Calculated properties

When Nb2WMo (F-43m) is calculated with DFT-r2SCAN, the volume is 16.7 A^3/atom.

We ran DFT-HSE06 on Cs4Mg2Zn2As3P (Fmm2) and found that its volume is 30.0 A^3/atom.

We ran DFT (LDA) on InGa2PAs2 (Cm) and found that its volume is 22.8 A^3/atom.

When NbNi4 (I4/m) is calculated with DFT-r2SCAN, the volume is 11.8 A^3/atom.

We ran DFT-r2SCAN on Sc2InAlN4 (P4mm) and found that its volume is 11.1 A^3/atom.

We ran DFT-r2SCAN on LaGd2In3 (P4/mmm) and found that its volume is 27.9 A^3/atom.

We ran rVV10 on HfSnS2Se2 (Cm) (-3% uniaxial strain along [001]) and found that its volume is 25.0 A^3/atom.

We ran r²SCAN+rVV10 on Ba2CaPbTe4 (P2/m) and found that its volume is 38.0 A^3/atom.

We ran DFT-PBEsol on alpha-CdP2 (-1.5% uniaxial strain along [010]) and found that its volume is 22.7 A^3/atom. Experimentally, unstrained CdP2 (Pna21) has a volume of 23.07 Å³/atom (diffraction).

When AsOF (R-3m) is calculated with DFT-HSE06, the volume is 13.1 A^3/atom.

We ran r²SCAN+rVV10 on Pd2B (C2/m) and found that its volume is 11.9 A^3/atom. Measurements on Pd2B (Pnnm) find a volume of 12.47 Å³/atom (diffraction).

When Ti2TaC3 (Immm) is calculated with DFT (LDA), the volume is 10.1 A^3/atom.